{"formula": "AsI3", "sg": "R-3", "xc": "vdW-DF3-opt2", "remark": "it relaxed far from the starting structure", "a-axis lattice constant [Å]": 7.101, "lattice constant c [Å]": 19.993, "measured": "a = 7.248, c = 21.548 Å (rhombohedral)"}
{"formula": "pyrite-type RhSe2", "sg": "Pa-3", "xc": "BLYP", "average volume per atom [Å3/atom]": 20.2, "measured": "volume = 17.84 Å³/atom (diffraction)"}
{"formula": "NASICON-type RbTi2(PO4)3", "xc": "GGA-PBE", "average volume per atom [Å3/atom]": 13.6, "measured": "volume = 12.97 Å³/atom (295 K, diffraction)"}
{"formula": "red lead (Pb3O4)", "xc": "BEEF-vdW", "a-axis lattice constant [Å]": 9.122, "lattice constant c [Å]": 6.819, "measured": "a = 8.788, c = 6.551 Å"}
{"formula": "SrHI3O9", "sg": "P2_1/c, No. 14", "xc": "revPBE", "remark": "it relaxed far from the starting structure", "formation energy from the elements [eV/atom]": -0.69}
{"formula": "platinous sulfide", "sg": "P4_2/mmc, No. 131", "case": "based on the r2SCAN crystal structure", "xc": "G0W0@r2SCAN", "calculated smallest direct band-gap energy E_g,dir [eV]": 1.54, "measured": "optical gap = 0.8 eV (300 K, direct)"}
{"formula": "sodium triborate", "sg": "P2_1/c, No. 14", "xc": "r2SCAN+D4", "formation energy from the elements [eV/atom]": -2.57, "measured": "formation enthalpy = -2299.1 kJ/mol (monoclinic, 298 K)"}
{"formula": "ZrSiO4", "sg": "I41/amd", "xc": "revPBE+D3", "remark": "of the electrons alone, at long wavelengths", "n": 2.04, "linear birefringence": 0.0504, "measured": "refractive index = 1.9 (zircon, 273 K, average for white light), size of the birefringence = 0.059 (zircon, at 589 nm, high type)"}
{"formula": "magnesium dibromide", "sg": "P-3m1, No. 164", "xc": "DFT-LDA", "average volume per atom [Å3/atom]": 25.0}
{"formula": "chromic sulphate", "sg": "R-3, No. 148", "xc": "r2SCANh", "formation energy from the elements [eV/atom]": -1.78, "measured": "formation enthalpy = -2949.7 kJ/mol (298 K)"}
{"formula": "PrNi", "sg": "Cmcm, No. 63", "xc": "r²SCAN", "formation energy from the elements [eV/atom]": -0.24, "measured": "formation enthalpy = -56.2 kJ/mol (298 K, high temperature calorimetry)"}
{"formula": "AlB2-type scandium diboride", "sg": "P6/mmm, No. 191", "xc": "vdW-DF3-opt2", "K_0 [GPa]": 197, "measured": "bulk modulus = 196 GPa (powder, high-pressure X-ray diffraction)"}
{"formula": "Bi12GeO20", "sg": "I23", "xc": "PBE+D3", "average volume per atom [Å3/atom]": 16.0, "measured": "volume = 15.82 Å³/atom (diffraction)"}
{"formula": "cubic CsPbCl3", "sg": "Pm-3m", "xc": "rev-vdW-DF2", "elastic modulus C33 [GPa]": 58.0, "elastic modulus C44 [GPa]": 5.1, "elastic modulus C66 [GPa]": 5.1, "measured": "C44 = 5.04 GPa (by ultrasound)"}
{"formula": "spinel zinc thiochromite", "xc": "BLYP", "formation energy from the elements [eV/atom]": -0.82}
{"formula": "sodium bromate", "sg": "P2_13, No. 198", "xc": "r²SCAN", "remark": "of the electrons alone, at long wavelengths", "n": 1.63, "linear birefringence": 0.000, "measured": "refractive index = 1.661 (cubic, at 347.15 nm)"}